Simulation summary

* Si2N2O (Cmc21), +2.4% uniaxial strain along [100], other dimensions held: GGA-PBE computed minimum direct energy gap 4.878 eV
* C40 VSi2 (P6222): WC computed VBM–CBM gap 0.00 eV [lab value: band gap = 0 eV (a metal, no gap)]
* In (Pm-3m), at 1 GPa: r²SCAN volume 27.3 Å^3/atom [lab value: In (I4/mmm) at ambient pressure: volume = 26.02 Å³/atom (diffraction)]
* chalcopyrite CuGaSe2: PBEsol+D3(BJ) (remark: without LO-TO splitting) top zone-centre optical mode 258 1/cm [lab value: highest zone-centre phonon = 257 cm⁻¹ (polarised infrared reflectivity)]
* rock-salt LiH, +2% equibiaxial strain in (001), other strain components zero: GGA-PBEsol computed minimum direct energy gap 2.721 eV
* gamma-Mg2SiO4, -0.8% axial strain in the [110] direction: HSE06@PBE computed minimum direct energy gap 6.986 eV [lab value: unstrained Mg2SiO4 (forsterite, Pnma): band gap = 7.8 eV]
* InLiO (C2/m), at 2 GPa: PET-OMat-S (machine-learned potential) volume 16.2 Å^3/atom
* rutile GeO2: r²SCAN formation energy -1.86 eV per atom [lab value: formation enthalpy = -580 kJ/mol (tetragonal, 298 K)]
* InGaAsSb (P3m1), [0001]–[1-100] shear strain: +4.5%: r²SCAN (remark: doubtful: the gap is so narrow that the bands may be crossed or inverted) computed VBM–CBM gap 0.12 eV
* Mg2AgZn (Fm-3m): rev-vdW-DF2 volume 18.2 Å^3/atom
* Pd3Pt3GeSi2 (P-6): GGA-PBEsol formation energy -0.70 eV per atom
* Cu3Al (P4/mmm), -1.5% axial strain in the [001] direction: r²SCAN electronic DOS in a window of about ±0.2 eV centered on the Fermi energy 0.294 states/eV per atom, ⟨vF⟩ 10.67 10⁵ m/s
* Co4NiSi10 (Immm), +1.6% biaxial strain in the (001) plane, other dimensions held: MACE-MPA-0 (machine-learned potential) strain energy Es 8.709 meV per atom, average of the two in-plane principal stresses (tension taken as positive) 6.328 GPa
* SnSiS4 (P-4m2): r²SCAN+rVV10 volume 23.3 Å^3/atom
* GeSi3 (R3m): GGA-PBE GH 59.69 GPa, Young's modulus (Voigt–Reuss–Hill average) 144.0 GPa, elastic stiffness c11 168.8 GPa, elastic stiffness c12 42.84 GPa, elastic stiffness c13 33.80 GPa
* WMo3 (P2/m), +1.5% axial strain in the [100] direction: GGA-PBE volume 16.0 Å^3/atom
* BaPbO3 (Imma), started as C2/m: r²SCAN (remark: doubtful: it includes the strain energy of another functional's geometry) total energy with respect to the Imma structure -0.01 meV per atom
* Hf3Ta2Nb2N7 (R3m): PET-OMAD-S (machine-learned potential) B0 276 GPa
* Ta2CuAl5 (P4/mmm): GGA-PBE volume 15.8 Å^3/atom
* Sn3CGe2 (I-4m2): PBEsol+D3 computed VBM–CBM gap 0.00 eV
* Ti2SiGe (Pmmm), +3.38% shear strain between [001] and [010]: GGA-PBEsol electronic DOS in a window of about ±0.2 eV centered on the Fermi energy 0.554 states/eV per atom, strain energy Es -1.502 meV per atom, τ_shear -0.712 GPa
* Ba3B2As4 (P212121), -2% biaxial strain parallel to (010): GGA-PBEsol computed minimum direct energy gap 1.279 eV
* WMoO6 (P4/n), -2% uniaxial strain along [100]: GGA-PBEsol (remark: doubtful) electron effective mass m* 0.26 m_0
* Lu2CdS4 (Fd-3m): GGA-PBE unit cell dimension a 11.11 angstrom, theoretical density 5.717 g cm⁻³, average nearest-neighbor distance ⟨dNN⟩ 2.606 angstrom [lab value: a = 11.045 Å (spinel), density = 5.91 g/cm³ (spinel, calculated from lattice parameters)]